First-principles data

barium cuprate in C2 | r2SCAN+U | volume 18.2 Å³ per atom
In2Ge3Sb2 in Pm | r2SCAN+rVV10 | volume 29.5 Å³ per atom
NiTi4N3 in P63/mmc | r2SCAN meta-GGA | volume 10.7 Å³ per atom
trihafnium tetranitride in Pnma | r2SCAN meta-GGA | volume 11.9 Å³ per atom [experimental value: Hf3N4 (I-43d): volume = 10.75 Å³/atom (diffraction)]
scandium digermanide in Cmcm | r2SCAN meta-GGA | volume 18.4 Å³ per atom
MgMn3Ni4 in P4/mmm | r2SCAN meta-GGA | volume 12.7 Å³ per atom
La2Co3NiB4 in C222 | r2SCAN meta-GGA | volume 13.2 Å³ per atom
MgW2CN2 in R-3m | r2SCAN meta-GGA | volume 9.9 Å³ per atom
Bi2SnS5 in C2/m | r2SCAN meta-GGA | volume 24.9 Å³ per atom
SrCa4Si2 in P21/m | r2SCAN meta-GGA | volume 31.3 Å³ per atom
Sc2GeSe5 in C2/m | r2SCAN+rVV10 | volume 24.8 Å³ per atom
Cs2SrSnI6 in P21/c | r2SCAN meta-GGA | volume 47.1 Å³ per atom
SnWO3 in P-3, spin-restricted | r2SCAN+rVV10 | volume 14.0 Å³ per atom
Ba2Sr2BeO5 in P-1 | r2SCAN meta-GGA | volume 17.9 Å³ per atom
Ni2S3 in Pmn21 | r2SCAN+rVV10 | volume 14.9 Å³ per atom
BaLaO2 in C2/m | r2SCAN meta-GGA | volume 21.9 Å³ per atom
ScAg3GaBi3 in P4mm | r2SCAN+rVV10 | volume 24.4 Å³ per atom
NiCr2ZrO6 in Pca21 | r2SCAN+U | volume 10.1 Å³ per atom
ScCoNiSn in F-43m | GGA-PBEsol | volume 14.5 Å³ per atom
CoAlB in C2/m | r2SCAN meta-GGA | volume 9.8 Å³ per atom
mercuric telluride in P-3m1 | r2SCAN+rVV10 | volume 33.9 Å³ per atom [experimental value: HgTe (F-43m): volume = 33.85 Å³/atom (diffraction)]
Mn7CrO8 in P42/mmc | r2SCAN+U | volume 13.0 Å³ per atom
La4CuP4O in R-3m | r2SCAN+rVV10 | volume 21.6 Å³ per atom
BaTa3Zn5 in P2/c | r2SCAN meta-GGA | volume 19.5 Å³ per atom